Calculated properties

ordered GeSn1.5Si0.5N4 in C2, no. 5 by DFT-PBEsol (remark: doubtful: the cell and its end members may not have kept one structure) → ΔH_mix relative to GeSi2N4 (I-42d) and GeSn2N4 (I-42d) 56.22 meV atom⁻¹
B1 cadmium oxide by DFT-PBEsol (remark: doubtful) → N(E) within ~0.4 eV of EF 0.050 states/eV per atom
titanium aluminum nitride Ti3AlN4 in P-43m, no. 215, neutral N monovacancy, 32-atom cell, μi = μi(pure element) by DFT-PBEsol → formation energy 3.79 eV
β-MoSi2 in P6222 by PET-OMAD-S (machine-learned potential) → V/N 13.2 Å3/atom [observed: MoSi2 (I4/mmm): volume 13.42 Å³/atom (diffraction)]
ordered GeS0.5Se0.5 in P2_1/m, no. 11, 2D sheet, 1-layer by WC → IP 4.69 eV [observed: GeS0.5Se0.5 (alloy, Pnma): ionisation energy 5.6 eV (XPS)]
antifluorite Li2Se in Fm-3m, (111) surface, 6.9 Å film by DFT-PBEsol → mean nearest-neighbour distance 2.535 Å, extent of the slab's atomic coordinates along the surface normal 4.802 Å, shortest interatomic distance d_min 2.515 Å
ordered Ga0.5Al0.5Sb in Cm, no. 8 by DFT-PBEsol (remark: without LO-TO splitting) → highest Γ-point phonon frequency 245 cm⁻¹
Li-Pd-Sn compound LiPd2Sn in Fm-3m, no. 225 by PET-OMAD-S (machine-learned potential) → formation energy -0.67 eV atom⁻¹
ordered W0.5Mo0.5S2 in P-3m1, no. 164, neutral W interstitial, 36-atom simulation cell by PBE0 → calculated HOMO-LUMO gap 0.000 eV
aluminum scandium nitride AlSc2N3 in I4/mmm, no. 139 by DFT-PBE → V/N 10.6 Å3/atom
W2Mo in Fmmm, (010) surface, 11.1 Å film by DFT-PBEsol → surface energy 3.41 J/m²
tetraindium triselenide in Pnnm, no. 58 by TPSS (remark: doubtful: it includes the strain energy of another functional's geometry) → formation energy -0.41 eV atom⁻¹